Within PET-OMat-S (machine-learned potential), LaNiRhSn2 (#129) ((001) in-plane biaxial strain of -3%) is found to have a volume of 20.7 Å^3/atom.
C5FeO5 (C2/c) (at 1.5 GPa) was studied in HSE06+D3, where its longest Fe–X distance (X = first-shell neighbor) equals 1.793 Å and its dilatation ΔV/V equals -10.72 %.
Within PBEsol, V3Fe2Pt (#156) is found to have a formation energy of 0.02 eV per atom.
PdAuAg2Si6 (#3) was studied in optB86b-vdW (remark: doubtful: it includes the strain energy of another functional's geometry), where its formation energy equals 0.15 eV per atom.
delafossite AgInO2 (#166) ((11-20)-plane biaxial strain: -3%, cell clamped out of plane) was studied in PET-OMAD-S+D3(BJ) (machine-learned potential), where its energy relative to the unstrained structure equals 30.38 meV per atom and its avg. in-plane stress (+ = tension) equals -12.19 GPa.
Within MACE-MPA-0 (machine-learned potential), In2O3 (#12) is found to have a volume of 12.7 Å^3/atom. Experiment gives In2O3 (R-3c) a volume of 12.61 Å³/atom (diffraction).
CuBiO2 (#194) was studied in LDA+U, where its reciprocal of the direction-averaged inverse hole effective mass equals 1.279 m0.
InSiO3 (#162) was studied in HSE06, where its calculated E_g^dir equals 3.502 eV and its reciprocal of the direction-averaged inverse hole effective mass equals 0.971 m0.
ScZrN (#187) was studied in PET-MAD-S 1.6 (machine-learned potential), where its modulus of rigidity (Hill average) equals 81.41 GPa, its VRH-averaged elastic modulus E equals 199.8 GPa, its stiffness matrix element C11 equals 289.6 GPa, its stiffness matrix element C12 equals 89.71 GPa, its stiffness matrix element C13 equals 36.97 GPa and its stiffness matrix element C33 equals 215.6 GPa.
Within r²SCAN, LuMn2Ge2 (#139) is found to have a volume of 17.6 Å^3/atom.
Li2CaMgCl6 (R3) was studied in PBEsol, where its unit-cell edge length a equals 6.427 Å, its c-axis lattice parameter equals 17.67 Å, its density ρ equals 2.294 g/cm3 and its average nearest-neighbor distance equals 2.495 Å.
Within LDA, HfWN2 (P-6) (-1.6% biaxial strain in the (10-10) plane) is found to have a volume of 10.9 Å^3/atom.